Compound & Space group & Case & Theory & Remark & Result & experiment \\
\hline
Sc2RhAu & P4/mmm & - & DFT-r2SCAN & - & volume 18.0 Å³ per atom & - \\
Sc$_4$Al$_3$ & P6/mmm & - & DFT-r2SCAN & - & density 3.054 g/cm³; mean distance to the nearest neighbour 2.836 Å; lattice constant a 5.464 Å; lattice constant c 5.483 Å; mean distance from the Sc site to its first shell of neighbours 3.228 Å & - \\
YCuGe & P63mc & - & DFT-PBEsol & - & density 6.800 g/cm³; mean distance to the nearest neighbour 2.603 Å; lattice constant a 4.201 Å; lattice constant c 7.191 Å; mean distance from the Cu site to its 3 nearest neighbours 2.451 Å & a = 4.222, c = 7.331 Å (polycrystal, powder X-ray diffraction) \\
MoPt5 & Cmmm & - & DFT-PBEsol & - & volume 15.0 Å³ per atom & - \\
TaAgAl & I4mm & in the TaPtAl lattice & DFT-HSE06 & - & calculated band gap 0.00 eV & - \\
PdNi2AgSn2 & Cmmm & +2.4% biaxial strain in the (100) plane & HSE12s & - & calculated band gap 0.00 eV & - \\
KSrPdAg & Amm2 & - & SevenNet-l3i5 (machine-learned potential) & - & energy of formation -0.22 eV per atom & - \\
NbCoMo$_4$ & Cmm2 & biaxially strained by +0.8% in the (001) plane & DFT-PBEsol & without LO-TO splitting & top optical phonon 272 cm⁻¹ & - \\
Ir$_2$Hg$_5$ & C2/m & - & r2SCAN+SOC & - & density of states within about 0.2 eV of the Fermi level 0.549 states/eV per atom & - \\
titanium nitride & P$\bar{6}$2m & - & WC & - & volume 10.4 Å³ per atom & TiN (Fm-3m): volume 9.49 Å³/atom (diffraction) \\
RbLiSnCl$_6$ & P312 & biaxially strained by +1.6% in the (0001) plane & PET-OMat-S+D3(BJ) (machine-learned potential) & - & volume 29.6 Å³ per atom & - \\
CdAg2TiS4 & I-4 & on the lattice of MgAg2TiS4 & DFT-PBEsol & - & calculated smallest direct gap 1.455 eV & - \\
ordered Ba$_{0.5}$Ca$_{0.5}$Se & P6$_3$/mmc & - & PET-MAD-S 1.6+D3(BJ) (machine-learned potential) & - & mean lattice thermal conductivity at 300 K 4.087 W/(m K); lattice thermal conductivity across the c axis at 300 K 4.039 W/(m K); lattice thermal conductivity along the c axis at 300 K 4.184 W/(m K); mean lattice thermal conductivity at 300 K with a single isotope of each element 4.213 W/(m K) & - \\
MoAlB$_4$ & P6/mmm & - & MACE-MPA-0 (machine-learned potential) & - & energy of formation -0.22 eV per atom & - \\
Cs$_5$H$_4$F & R$\bar{3}$m & - & DFT-r2SCAN & - & lowest optical phonon at the zone centre (negative if imaginary) 25.14 cm⁻¹; mean electronic relative permittivity 2.747; long-wavelength refractive index (mean over directions) 1.657; birefringence (extraordinary less ordinary index) -0.001 & - \\
ZrPdAl & P63/mmc & on the lattice of ZrNiAl & DFT-r2SCAN & - & resistivity times mean free path, ρλ (along c) 9.146 10⁻¹⁶ Ω m² & - \\
cubic titanium trialuminide & - & +1% [110] uniaxial strain & GW (G0W0 from PBE) & - & density of states within about 0.2 eV of the Fermi level 0.621 states/eV per atom; mean Fermi velocity 5.226 10⁵ m/s & - \\
InGa3Te3S & P3m1 & - & rVV10 & without LO-TO splitting & top optical phonon 268 cm⁻¹ & - \\
CaMg3Rh4N4 & I4/mmm & - & DFT-HSE06 & - & longitudinal speed of sound in a polycrystal 6.069 km/s; transverse speed of sound in a polycrystal 3.272 km/s; elastic Debye temperature 459.8 K & - \\
InGa$_5$BP$_7$ & R3m & - & DFT-PBEsol & - & lowest optical phonon at the zone centre (negative if imaginary) 41.47 cm⁻¹ & - \\
KNaSbH & P3m1 & - & DFT-HSE06 & - & volume 29.4 Å³ per atom & - \\
Zr$_3$NiO & Cmcm & biaxially strained by +0.75% in the (010) plane & DFT-PBEsol & - & volume 15.8 Å³ per atom & - \\
CsK2CeCl6 & R3 & - & DFT-PBEsol & - & largest spin moment on one atom 0.975 μB & - \\
TiSi$_3$C$_4$ & P$\bar{4}$m2 & - & DFT-PBEsol & - & energy of formation -0.15 eV per atom & - \\
ScRhPdCu & Pmmm & - & r2SCAN+D3(BJ)-ATM & - & volume 14.5 Å³ per atom & - \\
SrCaZnAs$_2$ & Cmc2$_1$ & - & rev-vdW-DF2 & - & hole mass (harmonic mean over directions) 0.212 m_e & - \\
Ag$_2$Bi$_2$SeSF$_4$ & Amm2 & - & DFT-r2SCAN & doubtful: the cell and its end members may not have kept one structure & energy of mixing from AgBiSF2 and AgBiSeF2 in the Cmcm structure 0.963 meV/atom & - \\
Al$_5$P$_2$AsSb$_2$ & R3m & biaxially strained by -1% in the (0001) plane & DFT-r2SCAN & - & lattice constant a 4.054 Å; lattice constant c 50.61 Å; density 3.564 g/cm³; mean distance to the nearest neighbour 2.457 Å; shortest distance from Al to its first shell of neighbours 2.372 Å; longest distance from Al to its first shell of neighbours 2.656 Å & - \\
NbS2H & R3m & - & r2SCAN+D3(BJ) & - & volume 14.9 Å³ per atom & - \\
LaScPt$_2$Zn & I$\bar{4}$m2 & - & PET-OMAD-S (machine-learned potential) & - & shear modulus (Hill average) 11.99 GPa; Young's modulus (Hill average) 34.64 GPa; elastic constant C11 111.3 GPa; elastic constant C12 107.3 GPa; elastic constant C13 85.72 GPa; elastic constant C33 160.2 GPa & - \\
Ir$_4$PdPt$_3$ & I4/mmm & - & DFT-PBEsol & - & lowest optical phonon at the zone centre (negative if imaginary) 76.84 cm⁻¹ & - \\
SrCaPtAu & F$\bar{4}$3m & - & DFT-r2SCAN & - & resistivity at 300 K 14.2 μΩ cm & - \\